According to PBE0, orthorhombic boron phosphate (BPO4) in C222_1 has a volume of 10.5 Å³/atom. As measured, BPO4 (P3121) has a volume of 9.48 Å³/atom (diffraction). At the DFT-PBE level, monoclinic zirconium tetrachloride (ZrCl4) in P2/c shows a volume of 35.8 Å³/atom. Experiment gives ZrCl4 (Pa-3) a volume of 27.48 Å³/atom (diffraction). At the DFT-r2SCAN level, cubic Ta3Co8Be3 in Fm-3m (NSP calculation) shows a volume of 11.1 Å³/atom. At the DFT-r2SCAN level, orthorhombic Ba4InNbO8 in Cmmm shows a volume of 16.6 Å³/atom. At the DFT-PBE level, Ti2MoIr3Ga3 in P63/mcm shows a volume of 14.9 Å³/atom. At the r2SCAN+U level, orthorhombic Mn2SnCl6 in Pnnm shows a volume of 25.2 Å³/atom. At the r2SCAN+U level, tetragonal Ba2AlMoO6 in I4/mmm shows a volume of 12.5 Å³/atom. At the DFT-HSE06 level, cubic Ag3Cl2 in F-43m shows a volume of 26.7 Å³/atom. At the DFT-r2SCAN level, orthorhombic LuAuPb in Pnma (NSP calculation) shows a volume of 23.9 Å³/atom. At the DFT-r2SCAN level, monoclinic H2B4O7 in P2_1 shows a volume of 7.0 Å³/atom. At the DFT-r2SCAN level, orthorhombic HfRhAs in Pnma shows a volume of 16.2 Å³/atom. According to r2SCAN+U, tetragonal Na2FeAuF6 in I4/mmm has a volume of 16.3 Å³/atom.